Formula, Symmetry, Case, Method, Remark, Computed minimum direct band gap [eV], experimental value
GeBiSbSe4, "R3m, #160", -, HSEsol, "doubtful: the step to a band edge, which was taken from another method's bands, may not hold here", 0.294, -
ZrOSe, "P4/nmm, #129", -, HSE06@PBE, -, 1.593, -
CdSbS2Cl, Pnma, "(001) surface, 19.2 Å film", MS2, -, 1.073, -
Zn2GeS4, I-42m, -, GGA-PBE, -, 2.524, -
GaAl3As3Sb (010), "Cm, #8", 8.1 Å film, PBE0@PBE, -, 2.595, -
LaAuO2 (11-20), "R-3m, #166", 7.8 Å film, MS2, -, 2.661, -
rock-salt calcium selenide (110), "Fm-3m, #225", 6.3 Å film, LDA, -, 0.920, "bulk CaSe (NaCl structure, Fm-3m): smallest direct gap 4.9 eV (2 K, at X)"
magnesium telluride (MgTe), -, "(11-20) surface slab, about 9 Å thick, with Se for the outermost Te", GGA-PBE, -, 2.705, -
InGaAlN3 (001), "P21, #4", 9.8 Å film, PBEsol+D3, -, 1.658, -
CdZnSeTe (11-20), "R3m, #160", 8.8 Å film, GGA-PBE, -, 1.463, -
ordered Zr0.5Ti0.5O2 (100), "I-4m2, #119", 3.9 Å film, HSEsol, -, 5.497, "bulk Zr0.5Ti0.5O2 (alloy, Pbcn): band gap 3.65 eV (diffuse reflectance at room temperature)"
PbTe, Fm-3m, "(110) surface, 9.0 Å film", LDA, -, 0.851, "bulk PbTe (rocksalt, Fm-3m): smallest direct gap 0.32 eV (300 K)"
magnesia (MgO), "F-43m, #216", -, LDA, -, 3.709, "MgO (magnesia, Fm-3m): band gap 7.8 eV"
lithium metatitanate (Li2TiO3), "Immm, #71", "(010) face, 5.9 Å film", GGA-PBEsol, -, 1.533, -
GaAl4Sb5, Imm2, "(100) surface, 4.4 Å film", SCAN, -, 1.602, "Al0.8Ga0.2Sb (alloy, F-43m): band gap 1.49 eV (300 K, cast ingot, p-type 8.6e17 to 2.8e18 cm-3, optical)"
boron nitride (BN), "P-6m2, #187", "nanosheet, 1 layer", HSE, -, 6.123, "BN (hexagonal layered, P63/mmc): smallest direct gap 6.36 eV (film, 300 K, photocurrent excitation spectroscopy)"